Relaxed structures from a DFT study of Sn on Mo's site in MoTe2 (P63/mmc)

They can include metastable forms and reference structures, such as a clean host or a free molecule. Learned potentials proposed many of the starting structures, and made any amorphous part.

A periodic cell (Mo17SnTe36), relaxed in r2SCAN+rVV10:
54
Lattice="10.6266 0 0 5.3133 9.2029 0 0 0 14.1809" pbc="T T T"
Te 5.365 1.002 1.612
Te 12.405 7.224 1.607
Te 1.929 0.901 1.725
Te 10.607 4.305 1.722
Te 8.912 7.196 1.686
Te 8.752 0.955 1.751
Te 3.438 4.029 1.813
Te 7.072 4.098 1.773
Te 5.312 7.137 1.767
Mo 3.762 1.897 3.543
Mo 6.916 2.007 3.541
Sn 10.668 2.094 3.544
Mo 5.267 5.088 3.543
Mo 8.795 5.251 3.544
Mo 12.388 5.388 3.539
Mo 14.054 8.041 3.544
Mo 7.161 8.058 3.541
Mo 10.705 8.229 3.542
Te 8.752 0.953 5.335
Te 3.437 4.031 5.27
Te 7.073 4.098 5.312
Te 5.313 7.138 5.318
Te 1.93 0.9 5.358
Te 10.608 4.305 5.363
Te 8.912 7.197 5.398
Te 5.369 1 5.472
Te 12.402 7.219 5.475
Te 3.542 2.043 8.838
Te 7.088 2.047 8.84
Te 10.628 2.046 8.836
Te 5.305 5.107 8.834
Te 8.848 5.111 8.837
Te 12.396 5.112 8.838
Te 7.079 8.175 8.839
Te 14.174 8.184 8.838
Te 10.624 8.181 8.853
Mo 1.777 1.021 10.631
Mo 5.318 1.034 10.634
Mo 8.861 1.027 10.632
Mo 3.541 4.09 10.632
Mo 7.081 4.094 10.631
Mo 10.626 4.098 10.632
Mo 5.314 7.154 10.632
Mo 8.85 7.156 10.632
Mo 12.409 7.159 10.631
Te 3.54 2.043 12.427
Te 7.09 2.047 12.426
Te 10.628 2.046 12.427
Te 5.305 5.107 12.43
Te 8.848 5.11 12.424
Te 12.397 5.112 12.424
Te 7.08 8.175 12.426
Te 10.626 8.178 12.412
Te 14.173 8.182 12.423

A periodic cell (Mo17SnTe36, atomic moments summing to 1.8 μB), relaxed in r2SCAN+rVV10:
54
Lattice="10.6266 0 0 5.3133 9.2029 0 0 0 14.1809" pbc="T T T"
Te 5.333 1 1.649
Te 1.913 0.904 1.717
Te 8.738 0.951 1.742
Te 10.597 4.288 1.712
Te 8.894 7.189 1.667
Te 12.39 7.196 1.655
Te 3.5 4.065 1.802
Te 7.092 4.087 1.767
Te 5.314 7.154 1.758
Mo 3.705 1.949 3.543
Mo 6.934 2.01 3.542
Sn 10.696 2.108 3.543
Mo 5.32 5.116 3.543
Mo 8.805 5.276 3.543
Mo 12.398 5.305 3.542
Mo 7.18 8.055 3.542
Mo 14.083 8.063 3.543
Mo 10.653 8.204 3.542
Te 8.737 0.951 5.342
Te 3.5 4.065 5.285
Te 7.092 4.086 5.318
Te 5.315 7.154 5.328
Te 1.914 0.902 5.368
Te 5.335 0.999 5.436
Te 10.598 4.287 5.374
Te 8.894 7.189 5.417
Te 12.39 7.195 5.429
Te 3.54 2.045 8.838
Te 7.084 2.044 8.838
Te 10.625 2.044 8.836
Te 5.309 5.109 8.834
Te 8.85 5.111 8.838
Te 12.397 5.11 8.837
Te 7.079 8.178 8.841
Te 10.625 8.181 8.849
Te 14.17 8.181 8.836
Mo 1.775 1.024 10.632
Mo 5.315 1.032 10.633
Mo 8.857 1.025 10.631
Mo 3.543 4.091 10.632
Mo 7.083 4.092 10.631
Mo 10.628 4.096 10.631
Mo 5.314 7.157 10.632
Mo 8.852 7.158 10.632
Mo 12.406 7.157 10.631
Te 3.539 2.045 12.427
Te 7.086 2.045 12.426
Te 10.625 2.045 12.427
Te 5.309 5.109 12.428
Te 8.85 5.11 12.422
Te 12.398 5.111 12.425
Te 7.08 8.178 12.424
Te 10.627 8.178 12.415
Te 14.17 8.18 12.424

A periodic cell (Mo17SnTe36, charge +2), relaxed in r2SCAN+rVV10 with forces of up to 0.15 eV/Å left:
54
Lattice="10.6266 0 0 5.3133 9.2029 0 0 0 14.1809" pbc="T T T"
Te 8.897 7.203 1.616
Te 12.375 7.183 1.641
Te 1.946 0.86 1.706
Te 8.744 0.941 1.743
Te 5.357 1.003 1.652
Te 10.563 4.33 1.718
Te 5.316 7.156 1.742
Te 3.498 4.057 1.791
Te 7.087 4.08 1.761
Mo 3.717 1.959 3.545
Sn 10.752 2.128 3.517
Mo 5.322 5.12 3.547
Mo 8.739 5.325 3.538
Mo 12.421 5.322 3.549
Mo 7.2 7.978 3.549
Mo 14.069 8.054 3.517
Mo 10.647 8.195 3.545
Mo 6.931 2.014 3.575
Te 8.75 0.968 5.329
Te 3.492 4.07 5.302
Te 7.09 4.093 5.343
Te 5.306 7.161 5.335
Te 1.92 0.854 5.36
Te 5.318 0.995 5.447
Te 10.581 4.317 5.365
Te 12.4 7.213 5.444
Te 8.909 7.178 5.475
Te 3.537 2.046 8.839
Te 7.085 2.044 8.834
Te 10.623 2.045 8.831
Te 5.306 5.109 8.829
Te 8.848 5.108 8.842
Te 12.397 5.109 8.84
Te 7.074 8.177 8.843
Te 14.171 8.181 8.841
Te 10.626 8.181 8.856
Mo 1.767 1.026 10.631
Mo 5.318 1.038 10.628
Mo 8.861 1.027 10.632
Mo 3.548 4.094 10.631
Mo 7.076 4.093 10.629
Mo 10.626 4.089 10.633
Mo 5.31 7.151 10.633
Mo 8.848 7.155 10.631
Mo 12.411 7.158 10.634
Te 3.539 2.046 12.423
Te 7.086 2.047 12.422
Te 10.623 2.042 12.433
Te 5.308 5.107 12.433
Te 8.846 5.107 12.419
Te 12.398 5.108 12.422
Te 7.077 8.175 12.419
Te 10.626 8.18 12.408
Te 14.169 8.179 12.428

A periodic cell (Mo17SnTe36, charge -2), relaxed in r2SCAN+rVV10:
54
Lattice="10.6266 0 0 5.3133 9.2029 0 0 0 14.1809" pbc="T T T"
Te 1.92 0.897 1.694
Te 5.341 1.011 1.662
Te 10.594 4.294 1.691
Te 8.898 7.188 1.716
Te 12.403 7.195 1.673
Te 8.789 0.981 1.791
Te 3.502 4.066 1.798
Te 7.093 4.101 1.77
Te 5.325 7.149 1.768
Mo 3.681 1.957 3.546
Mo 6.942 2.03 3.543
Mo 5.316 5.112 3.545
Mo 8.841 5.234 3.545
Mo 12.386 5.271 3.544
Mo 7.169 8.099 3.544
Mo 14.103 8.064 3.547
Mo 10.664 8.211 3.545
Sn 10.815 2.166 3.551
Te 8.788 0.978 5.303
Te 3.5 4.068 5.291
Te 7.093 4.1 5.316
Te 5.327 7.147 5.325
Te 1.926 0.892 5.397
Te 5.343 1.01 5.427
Te 10.594 4.293 5.401
Te 8.898 7.189 5.372
Te 12.402 7.193 5.417
Te 7.097 2.049 8.835
Te 3.551 2.051 8.837
Te 10.636 2.052 8.839
Te 5.321 5.116 8.832
Te 8.861 5.118 8.837
Te 12.408 5.116 8.836
Te 7.09 8.181 8.837
Te 10.635 8.187 8.848
Te 14.181 8.189 8.832
Mo 1.789 1.025 10.632
Mo 5.326 1.04 10.636
Mo 8.865 1.029 10.633
Mo 3.553 4.097 10.634
Mo 7.095 4.096 10.634
Mo 10.637 4.108 10.636
Mo 5.323 7.165 10.635
Mo 8.86 7.163 10.635
Mo 12.419 7.163 10.633
Te 7.099 2.049 12.437
Te 3.549 2.051 12.433
Te 10.636 2.05 12.428
Te 5.321 5.115 12.437
Te 8.858 5.118 12.431
Te 12.409 5.118 12.431
Te 7.091 8.184 12.432
Te 10.636 8.184 12.421
Te 14.179 8.19 12.433

A periodic cell (Mo17SnTe36, charge -1, atomic moments summing to 0.9 μB), relaxed in r2SCAN+rVV10 with forces of up to 0.11 eV/Å left:
54
Lattice="10.6266 0 0 5.3133 9.2029 0 0 0 14.1809" pbc="T T T"
Te 5.338 0.997 1.63
Te 12.388 7.209 1.642
Te 1.905 0.906 1.72
Te 10.595 4.289 1.71
Te 8.893 7.193 1.676
Te 8.747 0.958 1.757
Te 3.468 4.049 1.823
Te 7.084 4.088 1.773
Te 5.309 7.14 1.766
Mo 3.714 1.903 3.544
Mo 6.911 1.997 3.541
Sn 10.69 2.108 3.545
Mo 5.304 5.101 3.543
Mo 8.812 5.265 3.543
Mo 12.356 5.333 3.542
Mo 7.169 8.066 3.542
Mo 14.066 8.057 3.545
Mo 10.67 8.22 3.543
Te 8.747 0.957 5.329
Te 3.467 4.051 5.263
Te 7.084 4.087 5.312
Te 5.31 7.14 5.322
Te 1.908 0.904 5.366
Te 10.595 4.287 5.378
Te 8.893 7.193 5.409
Te 12.386 7.206 5.444
Te 5.341 0.997 5.456
Te 3.541 2.044 8.837
Te 7.087 2.045 8.839
Te 10.627 2.047 8.837
Te 5.307 5.107 8.832
Te 8.849 5.111 8.837
Te 12.397 5.111 8.835
Te 7.078 8.176 8.838
Te 10.624 8.181 8.849
Te 14.173 8.184 8.835
Mo 1.777 1.021 10.632
Mo 5.317 1.033 10.634
Mo 8.859 1.026 10.632
Mo 3.541 4.09 10.632
Mo 7.082 4.093 10.632
Mo 10.627 4.099 10.633
Mo 5.314 7.155 10.632
Mo 8.85 7.157 10.633
Mo 12.407 7.159 10.63
Te 3.539 2.044 12.43
Te 7.09 2.046 12.43
Te 10.627 2.046 12.427
Te 5.306 5.108 12.432
Te 8.849 5.111 12.426
Te 12.397 5.112 12.426
Te 7.079 8.177 12.428
Te 10.626 8.177 12.416
Te 14.172 8.182 12.425

A periodic cell (Mo17SnTe36, charge -1, atomic moments summing to 2.7 μB), relaxed in r2SCAN+rVV10:
54
Lattice="10.6266 0 0 5.3133 9.2029 0 0 0 14.1809" pbc="T T T"
Te 5.319 0.989 1.637
Te 8.91 7.191 1.613
Te 12.369 7.183 1.63
Te 1.917 0.908 1.727
Te 8.724 0.946 1.732
Te 10.6 4.283 1.727
Te 3.505 4.071 1.801
Te 7.116 4.08 1.802
Te 5.318 7.192 1.81
Mo 3.713 1.949 3.544
Mo 6.907 1.946 3.542
Sn 10.676 2.085 3.543
Mo 5.308 5.103 3.543
Mo 8.837 5.348 3.543
Mo 12.4 5.314 3.543
Mo 7.288 8.053 3.543
Mo 13.982 8.074 3.543
Mo 10.634 8.185 3.543
Te 3.505 4.072 5.286
Te 7.117 4.079 5.284
Te 5.319 7.192 5.276
Te 1.919 0.907 5.36
Te 8.724 0.946 5.353
Te 5.322 0.988 5.449
Te 10.6 4.281 5.359
Te 8.911 7.191 5.472
Te 12.369 7.182 5.455
Te 3.54 2.046 8.835
Te 7.085 2.046 8.835
Te 10.626 2.045 8.835
Te 5.309 5.11 8.829
Te 8.85 5.109 8.837
Te 12.397 5.11 8.834
Te 7.077 8.178 8.837
Te 14.171 8.181 8.835
Te 10.626 8.182 8.85
Mo 1.776 1.024 10.63
Mo 5.316 1.035 10.632
Mo 8.857 1.025 10.631
Mo 3.544 4.092 10.631
Mo 7.081 4.093 10.631
Mo 10.629 4.096 10.631
Mo 5.314 7.156 10.632
Mo 8.851 7.157 10.631
Mo 12.409 7.156 10.631
Te 3.539 2.045 12.428
Te 7.086 2.045 12.428
Te 10.626 2.045 12.426
Te 5.309 5.11 12.434
Te 8.85 5.108 12.424
Te 12.398 5.11 12.426
Te 7.079 8.179 12.425
Te 10.627 8.178 12.414
Te 14.171 8.181 12.427

A periodic cell (Mo17SnTe36, charge +1, atomic moments summing to 0.9 μB), relaxed in r2SCAN+rVV10 with forces of up to 0.11 eV/Å left:
54
Lattice="10.6266 0 0 5.3133 9.2029 0 0 0 14.1809" pbc="T T T"
Te 5.341 0.999 1.635
Te 12.386 7.201 1.626
Te 1.914 0.898 1.718
Te 8.734 0.946 1.742
Te 10.597 4.295 1.715
Te 8.895 7.189 1.663
Te 3.472 4.05 1.785
Te 7.078 4.091 1.77
Te 5.307 7.149 1.759
Mo 3.724 1.945 3.541
Mo 6.916 2.004 3.544
Mo 5.279 5.102 3.541
Mo 8.794 5.272 3.542
Mo 12.414 5.338 3.541
Mo 7.171 8.048 3.541
Mo 14.05 8.043 3.539
Mo 10.672 8.209 3.542
Sn 10.674 2.096 3.552
Te 8.729 0.946 5.348
Te 3.471 4.052 5.296
Te 7.078 4.092 5.315
Te 5.306 7.15 5.322
Te 1.917 0.893 5.369
Te 5.338 0.998 5.449
Te 10.598 4.3 5.373
Te 8.897 7.187 5.42
Te 12.389 7.202 5.457
Te 3.541 2.045 8.841
Te 7.084 2.046 8.84
Te 10.626 2.045 8.835
Te 5.307 5.109 8.835
Te 8.85 5.111 8.841
Te 12.398 5.111 8.84
Te 7.079 8.177 8.844
Te 14.172 8.182 8.841
Te 10.626 8.182 8.854
Mo 1.774 1.025 10.633
Mo 5.317 1.034 10.633
Mo 8.86 1.027 10.632
Mo 3.544 4.092 10.633
Mo 7.081 4.094 10.632
Mo 10.628 4.095 10.632
Mo 5.314 7.155 10.634
Mo 8.853 7.158 10.633
Mo 12.409 7.158 10.633
Te 3.54 2.045 12.426
Te 7.087 2.047 12.425
Te 10.626 2.046 12.429
Te 5.308 5.108 12.43
Te 8.85 5.11 12.422
Te 12.397 5.111 12.424
Te 7.08 8.177 12.424
Te 10.628 8.179 12.413
Te 14.171 8.181 12.425

A periodic cell (Mo17SnTe36, charge +1, atomic moments summing to 2.5 μB), relaxed in r2SCAN+rVV10:
54
Lattice="10.6266 0 0 5.3133 9.2029 0 0 0 14.1809" pbc="T T T"
Te 5.325 0.992 1.631
Te 12.378 7.195 1.639
Te 1.923 0.859 1.694
Te 10.564 4.32 1.685
Te 8.901 7.193 1.662
Te 8.758 0.962 1.835
Te 3.499 4.066 1.795
Te 7.085 4.09 1.761
Te 5.313 7.144 1.75
Mo 3.695 1.951 3.542
Mo 6.907 2.023 3.542
Sn 10.9 2.226 3.544
Mo 5.315 5.113 3.542
Mo 8.797 5.282 3.543
Mo 12.393 5.295 3.542
Mo 7.178 8.042 3.541
Mo 14.081 8.033 3.543
Mo 10.659 8.21 3.543
Te 8.757 0.963 5.251
Te 3.498 4.066 5.288
Te 7.085 4.09 5.324
Te 5.313 7.143 5.335
Te 1.926 0.856 5.391
Te 10.565 4.319 5.4
Te 8.901 7.193 5.423
Te 12.379 7.194 5.445
Te 5.326 0.991 5.455
Te 3.536 2.044 8.841
Te 7.083 2.042 8.838
Te 10.62 2.042 8.833
Te 5.304 5.106 8.833
Te 8.844 5.108 8.842
Te 12.394 5.109 8.84
Te 7.073 8.172 8.844
Te 14.166 8.181 8.837
Te 10.622 8.179 8.85
Mo 1.765 1.024 10.631
Mo 5.315 1.029 10.632
Mo 8.857 1.024 10.632
Mo 3.542 4.091 10.632
Mo 7.077 4.089 10.632
Mo 10.624 4.089 10.631
Mo 5.308 7.152 10.632
Mo 8.85 7.157 10.631
Mo 12.403 7.158 10.632
Te 3.536 2.043 12.422
Te 7.085 2.041 12.427
Te 10.621 2.042 12.43
Te 5.304 5.106 12.431
Te 8.844 5.108 12.419
Te 12.394 5.108 12.421
Te 7.075 8.173 12.419
Te 10.623 8.176 12.414
Te 14.166 8.181 12.425

A periodic cell (Mo17SnTe36, charge +1, atomic moments summing to 0.7 μB), relaxed in r2SCAN+rVV10:
54
Lattice="10.6266 0 0 5.3133 9.2029 0 0 0 14.1809" pbc="T T T"
Te 5.266 0.955 1.646
Te 8.867 7.139 1.597
Te 1.879 0.771 1.682
Te 7.072 4.047 1.716
Te 10.49 4.274 1.679
Te 5.304 7.104 1.709
Te 12.341 7.109 1.661
Te 8.755 0.922 1.757
Te 3.514 4.043 1.787
Mo 3.631 1.935 3.545
Mo 6.927 1.994 3.49
Mo 5.358 5.101 3.526
Mo 12.37 5.187 3.545
Mo 8.702 5.29 3.537
Mo 7.183 7.91 3.533
Mo 14.096 8.013 3.488
Mo 10.582 8.136 3.523
Sn 11.213 2.361 3.599
Te 8.896 1.006 5.066
Te 7.074 4.024 5.324
Te 3.529 4.051 5.292
Te 5.286 7.117 5.329
Te 1.953 0.743 5.449
Te 5.326 0.959 5.386
Te 12.377 7.159 5.373
Te 10.503 4.343 5.454
Te 8.882 7.149 5.467
Te 3.549 2.04 8.834
Te 7.095 2.033 8.834
Te 10.631 2.038 8.826
Te 5.314 5.103 8.83
Te 8.851 5.102 8.845
Te 12.406 5.105 8.833
Te 7.08 8.167 8.845
Te 10.632 8.175 8.845
Te 14.174 8.18 8.831
Mo 1.778 1.022 10.625
Mo 5.324 1.024 10.629
Mo 8.87 1.021 10.629
Mo 3.551 4.086 10.627
Mo 7.085 4.081 10.629
Mo 10.637 4.084 10.625
Mo 5.314 7.148 10.628
Mo 8.86 7.152 10.628
Mo 12.412 7.153 10.628
Te 3.545 2.04 12.42
Te 7.095 2.034 12.425
Te 10.634 2.039 12.425
Te 5.312 5.101 12.425
Te 8.855 5.101 12.411
Te 12.404 5.103 12.419
Te 7.083 8.171 12.412
Te 10.633 8.171 12.411
Te 14.173 8.177 12.422

A periodic cell (Mo17SnTe36, charge +1, atomic moments summing to 0.7 μB), relaxed in r2SCAN+rVV10:
54
Lattice="10.6266 0 0 5.3133 9.2029 0 0 0 14.1809" pbc="T T T"
Te 1.939 0.792 1.647
Te 10.521 4.347 1.647
Te 8.895 7.175 1.593
Te 5.314 0.991 1.667
Te 7.092 4.073 1.73
Te 5.31 7.152 1.728
Te 12.378 7.171 1.675
Te 3.542 4.085 1.774
Te 8.851 1.007 1.881
Mo 3.645 1.978 3.531
Mo 6.95 2.031 3.534
Sn 11.205 2.377 3.528
Mo 5.375 5.134 3.532
Mo 12.394 5.224 3.531
Mo 8.723 5.328 3.534
Mo 7.208 7.945 3.529
Mo 14.103 8.055 3.535
Mo 10.599 8.163 3.533
Te 8.842 1.002 5.197
Te 3.541 4.083 5.288
Te 7.092 4.074 5.335
Te 5.312 7.151 5.337
Te 1.938 0.792 5.41
Te 5.311 0.991 5.398
Te 10.519 4.339 5.414
Te 12.376 7.167 5.392
Te 8.892 7.177 5.471
Te 7.084 2.048 8.826
Te 3.537 2.054 8.828
Te 10.623 2.052 8.821
Te 5.304 5.116 8.823
Te 8.844 5.115 8.837
Te 12.395 5.118 8.827
Te 7.072 8.182 8.839
Te 10.622 8.189 8.839
Te 14.164 8.193 8.824
Mo 1.769 1.036 10.622
Mo 5.314 1.039 10.621
Mo 8.859 1.035 10.621
Mo 3.541 4.1 10.621
Mo 7.076 4.096 10.621
Mo 10.628 4.098 10.621
Mo 5.304 7.162 10.621
Mo 8.851 7.166 10.622
Mo 12.403 7.167 10.621
Te 7.086 2.047 12.418
Te 3.537 2.054 12.415
Te 10.623 2.052 12.421
Te 5.305 5.115 12.419
Te 8.844 5.114 12.406
Te 12.396 5.118 12.415
Te 7.073 8.182 12.407
Te 10.625 8.186 12.406
Te 14.165 8.192 12.416

A periodic cell (Mo17SnTe36, atomic moments summing to 1.6 μB), relaxed in r2SCAN+rVV10:
54
Lattice="10.6266 0 0 5.3133 9.2029 0 0 0 14.1809" pbc="T T T"
Te 1.894 0.831 1.631
Te 5.285 1.005 1.639
Te 10.508 4.331 1.627
Te 8.865 7.191 1.635
Te 12.351 7.183 1.647
Te 7.057 4.094 1.73
Te 5.287 7.149 1.726
Te 8.799 1.006 1.843
Te 3.487 4.081 1.762
Mo 3.614 1.975 3.519
Mo 6.913 2.037 3.51
Sn 11.145 2.368 3.524
Mo 5.308 5.124 3.518
Mo 12.353 5.24 3.517
Mo 8.761 5.28 3.518
Mo 7.154 8.036 3.518
Mo 14.073 8.062 3.51
Mo 10.602 8.195 3.515
Te 8.824 1.022 5.148
Te 3.488 4.083 5.274
Te 7.06 4.089 5.302
Te 5.285 7.151 5.308
Te 1.908 0.826 5.412
Te 5.295 1.003 5.389
Te 10.512 4.337 5.414
Te 8.869 7.189 5.399
Te 12.356 7.189 5.379
Te 3.537 2.045 8.816
Te 7.084 2.038 8.81
Te 10.62 2.043 8.807
Te 5.304 5.106 8.805
Te 8.843 5.107 8.819
Te 12.394 5.109 8.813
Te 7.071 8.172 8.82
Te 10.621 8.179 8.821
Te 14.164 8.183 8.809
Mo 1.766 1.024 10.607
Mo 5.313 1.027 10.608
Mo 8.857 1.025 10.608
Mo 3.54 4.091 10.608
Mo 7.074 4.086 10.607
Mo 10.624 4.09 10.608
Mo 5.304 7.152 10.607
Mo 8.851 7.158 10.607
Mo 12.4 7.159 10.607
Te 3.535 2.043 12.402
Te 7.085 2.039 12.406
Te 10.621 2.042 12.408
Te 5.304 5.107 12.408
Te 8.842 5.107 12.395
Te 12.394 5.109 12.402
Te 7.073 8.173 12.396
Te 10.622 8.176 12.396
Te 14.164 8.182 12.404

A periodic cell (Mo17SnTe36, charge -1, atomic moments summing to 0.9 μB), relaxed in r2SCAN+rVV10:
54
Lattice="10.6266 0 0 5.3133 9.2029 0 0 0 14.1809" pbc="T T T"
Te 1.887 0.861 1.684
Te 5.296 0.98 1.662
Te 10.547 4.277 1.688
Te 8.857 7.16 1.653
Te 12.352 7.17 1.659
Te 8.744 0.956 1.777
Te 3.464 4.048 1.799
Te 7.05 4.07 1.755
Te 5.274 7.142 1.762
Mo 3.639 1.93 3.537
Mo 6.908 2 3.536
Sn 10.784 2.143 3.536
Mo 5.291 5.097 3.536
Mo 8.76 5.255 3.538
Mo 12.344 5.262 3.535
Mo 7.162 8.029 3.536
Mo 14.032 8.055 3.541
Mo 10.608 8.165 3.538
Te 8.737 0.952 5.309
Te 3.464 4.048 5.273
Te 7.051 4.07 5.316
Te 5.276 7.139 5.314
Te 1.887 0.86 5.386
Te 5.297 0.981 5.412
Te 10.546 4.273 5.384
Te 8.857 7.16 5.423
Te 12.349 7.165 5.416
Te 3.545 2.04 8.832
Te 7.089 2.039 8.832
Te 10.631 2.041 8.832
Te 5.31 5.105 8.829
Te 8.852 5.105 8.836
Te 12.4 5.106 8.832
Te 7.08 8.171 8.836
Te 10.627 8.178 8.844
Te 14.172 8.179 8.829
Mo 1.781 1.018 10.627
Mo 5.319 1.028 10.63
Mo 8.861 1.021 10.627
Mo 3.545 4.086 10.628
Mo 7.085 4.085 10.628
Mo 10.631 4.093 10.629
Mo 5.314 7.153 10.628
Mo 8.854 7.152 10.628
Mo 12.409 7.154 10.627
Te 3.542 2.041 12.426
Te 7.092 2.038 12.428
Te 10.63 2.04 12.423
Te 5.311 5.105 12.427
Te 8.851 5.104 12.419
Te 12.401 5.108 12.423
Te 7.082 8.172 12.42
Te 10.629 8.174 12.414
Te 14.172 8.179 12.424

A periodic cell (Mo37SnTe76, atomic moments summing to 1.8 μB), relaxed in r2SCAN+rVV10:
114
Lattice="-12.3977 -9.2029 0 -14.1688 6.1353 0 -7.0844 0 -14.1809" pbc="T T T"
Te -28.244 -2.098 -12.488
Te -10.719 -2.105 -12.486
Te -21.286 -1.969 -12.466
Te -17.722 -1.976 -12.495
Te -12.493 0.988 -12.474
Te -17.655 4.019 -12.487
Te -17.51 -8.309 -12.436
Te -26.563 -5.142 -12.417
Te -23.043 -5.119 -12.424
Te -15.983 -5.146 -12.401
Te -19.511 -4.911 -12.436
Te -14.207 -2.071 -12.419
Te -24.774 -2.049 -12.435
Te -9.064 0.919 -12.435
Te -26.592 0.992 -12.436
Te -23.056 1.047 -12.444
Te -19.509 1.033 -12.417
Te -15.967 0.999 -12.448
Te -21.273 4.113 -12.413
Sn -19.501 -7.168 -10.636
Mo -15.738 -7.236 -10.635
Mo -28.347 -4.109 -10.636
Mo -24.797 -4.09 -10.636
Mo -14.184 -4.119 -10.634
Mo -21.352 -3.941 -10.635
Mo -17.682 -3.906 -10.635
Mo -9.009 -1.172 -10.636
Mo -26.551 -1.058 -10.635
Mo -23.024 -0.974 -10.635
Mo -19.487 -1.031 -10.634
Mo -15.989 -1.025 -10.634
Mo -12.423 -1.033 -10.635
Mo -24.841 2.038 -10.635
Mo -17.704 2.035 -10.635
Mo -14.213 1.989 -10.635
Mo -10.823 2.027 -10.635
Mo -21.294 2.056 -10.635
Mo -19.36 4.95 -10.635
Te -15.982 -5.147 -8.868
Te -19.509 1.032 -8.852
Te -21.272 4.114 -8.857
Te -14.165 4.062 -8.855
Te -17.509 -8.31 -8.833
Te -23.043 -5.119 -8.847
Te -12.423 -5.146 -8.833
Te -19.511 -4.913 -8.836
Te -28.244 -2.098 -8.783
Te -24.774 -2.05 -8.836
Te -14.205 -2.071 -8.849
Te -10.716 -2.104 -8.784
Te -21.286 -1.971 -8.803
Te -17.722 -1.978 -8.773
Te -9.062 0.919 -8.838
Te -23.055 1.048 -8.825
Te -15.966 0.999 -8.821
Te -12.493 0.987 -8.796
Te -17.654 4.02 -8.784
Te -19.478 -7.157 -5.359
Te -10.63 2.048 -5.351
Te -15.929 -7.155 -5.342
Te -12.394 -7.157 -5.326
Te -24.797 -4.084 -5.338
Te -21.257 -4.083 -5.347
Te -17.704 -4.086 -5.349
Te -14.165 -4.09 -5.338
Te -10.629 -4.095 -5.333
Te -23.028 -1.021 -5.333
Te -19.482 -1.018 -5.34
Te -15.934 -1.02 -5.338
Te -12.398 -1.026 -5.34
Te -8.856 -1.028 -5.349
Te -5.31 -1.026 -5.347
Te -21.256 2.043 -5.342
Te -17.712 2.044 -5.339
Te -14.171 2.052 -5.34
Te -15.936 5.115 -5.334
Mo -19.48 -5.11 -3.558
Mo -8.855 1.023 -3.559
Mo -5.311 1.023 -3.554
Mo -14.168 -8.18 -3.533
Mo -23.025 -5.112 -3.548
Mo -15.939 -5.11 -3.544
Mo -12.398 -5.111 -3.532
Mo -8.854 -5.112 -3.539
Mo -24.792 -2.046 -3.53
Mo -21.252 -2.043 -3.543
Mo -17.709 -2.044 -3.547
Mo -14.168 -2.046 -3.541
Mo -10.625 -2.045 -3.544
Mo -7.083 -2.047 -3.549
Mo -19.483 1.024 -3.543
Mo -15.939 1.025 -3.542
Mo -12.398 1.024 -3.549
Mo -17.71 4.09 -3.544
Mo -14.166 4.092 -3.539
Te -21.248 -4.094 -1.756
Te -17.715 -4.09 -1.751
Te -8.851 -1.017 -1.756
Te -5.315 -1.019 -1.754
Te -10.623 2.042 -1.757
Te -7.085 2.049 -1.763
Te -15.947 -7.154 -1.747
Te -12.396 -7.158 -1.731
Te -24.79 -4.095 -1.739
Te -14.173 -4.088 -1.74
Te -10.623 -4.086 -1.74
Te -7.083 -4.087 -1.744
Te -23.018 -1.021 -1.738
Te -19.478 -1.021 -1.749
Te -15.941 -1.02 -1.747
Te -12.396 -1.018 -1.75
Te -17.711 2.046 -1.748
Te -14.166 2.046 -1.744
Te -15.941 5.11 -1.741
